Calculated properties

compound	space group	case	lab value	functional	remark	volume per atom [Å³/atom]
trigonal Ga6PAs5	P3m1, #156	-	-	GFN1-xTB (tight binding)	-	23.8
Sr2InVO6	Fm-3m	-	-	GGA-PBE	-	13.0
TiF4	I4/mmm	-	-	LDA	doubtful: it relaxed to a cell whose proportions differ from the given one's by over 8%	11.1
cubic CoFe2O4 (cobalt ferrite)	Fd-3m, #227	-	-	r²SCAN	doubtful	10.7
monoclinic CrF2 (chromium(II) fluoride)	P21/c, #14	(100) biaxial strain, ε = -1.2%	unstrained CrF2 (P21/c): volume = 12.96 Å³/atom (diffraction)	PBE+D3(BJ)	-	13.2
rhombohedral Sb2Se2Te	R-3m, #166	(0001) biaxial strain, ε = +2%	unstrained Sb2Se2Te (R3m): volume = 28.79 Å³/atom (diffraction)	LDA	-	27.8
orthorhombic Si2N2O (disilicon dinitride oxide)	Imm2, #44	-	Si2N2O (Cmc21): volume = 11.82 Å³/atom (diffraction)	r²SCAN	-	12.0
trigonal AlGaNAs	P3m1, #156	-	-	PET-OMat-S (machine-learned potential)	-	16.8